monoclinic InSb2Se (C2/m, no. 12)
functional: r2SCAN, from the Fermi surface
mean plasma frequency: 2.41 eV

trigonal HgCdZn (P3m1, no. 156)
functional: r2SCAN+rVV10, from the Fermi surface
mean plasma frequency: 8.90 eV

Pt2Si (P-62m)
functional: r2SCAN, from the Fermi surface
mean plasma frequency: 3.95 eV

tetragonal NdBiBr (P4/nmm, no. 129)
functional: r2SCAN+rVV10, from the Fermi surface
mean plasma frequency: 4.01 eV

rhombohedral KSr2Ir (R-3m, no. 166)
functional: r2SCAN+rVV10, from the Fermi surface
mean plasma frequency: 2.98 eV

cubic Au3Al (Pm-3m, no. 221)
functional: r2SCAN, from the Fermi surface
mean plasma frequency: 8.62 eV

L12 Cu3Al
functional: r2SCAN, from the Fermi surface
mean plasma frequency: 9.27 eV

Cu6Be2Si3 (Ibam)
functional: r2SCAN, from the Fermi surface
mean plasma frequency: 4.38 eV

ruthenarsenite (ruthenium arsenide)
functional: r2SCAN, from the Fermi surface
mean plasma frequency: 1.90 eV

Au4Hg3Zn (P4/mmm)
functional: r2SCAN, from the Fermi surface
mean plasma frequency: 7.65 eV

rutile-type tantalum dioxide
functional: r2SCAN+rVV10, from the Fermi surface
mean plasma frequency: 5.06 eV

Ag4Sn (P21/m)
functional: r2SCAN+rVV10, from the Fermi surface
mean plasma frequency: 6.28 eV

tetragonal Rh4Pd4Ge (I4/mmm, no. 139)
functional: r2SCAN, from the Fermi surface
mean plasma frequency: 4.62 eV

rhombohedral Lu2SbSe (R-3m, no. 166)
functional: r2SCAN+rVV10, from the Fermi surface
mean plasma frequency: 4.53 eV

hexagonal ordered Ta1.5Nb1.5Te4 (P-6, no. 174)
functional: r2SCAN, from the Fermi surface
mean plasma frequency: 1.79 eV

tetragonal InGa3Al3 (I4mm, no. 107)
functional: r2SCAN, from the Fermi surface
mean plasma frequency: 9.60 eV

monoclinic CsHf4Zr6As8Te4 (P2/m, no. 10)
functional: r2SCAN, from the Fermi surface
mean plasma frequency: 3.01 eV

orthorhombic Ni5Te4 (Pmm2, no. 25)
functional: r2SCAN, from the Fermi surface
mean plasma frequency: 2.95 eV

ZrAg2 (P6/mmm)
functional: r2SCAN, from the Fermi surface
mean plasma frequency: 5.18 eV

cubic CoHfTe (F-43m, no. 216)
functional: r2SCAN, from the Fermi surface
mean plasma frequency: 4.18 eV

cubic Sr2TiTaO6 (Fm-3m, no. 225)
functional: r2SCAN+rVV10, from the Fermi surface
mean plasma frequency: 3.58 eV

TiPd3 (I4/mmm)
functional: PBEsol, from the Fermi surface
mean plasma frequency: 3.86 eV

cubic copper(II) sulfide (CuS) (F-43m, no. 216)
functional: r2SCAN, from the Fermi surface
mean plasma frequency: 5.91 eV
experimental value: CuS (P63/mmc): plasma energy 4.02 eV (nanostructure, Drude fit)

tetragonal Ti4Ir3 (I4/mmm, no. 139)
functional: r2SCAN, from the Fermi surface
mean plasma frequency: 3.26 eV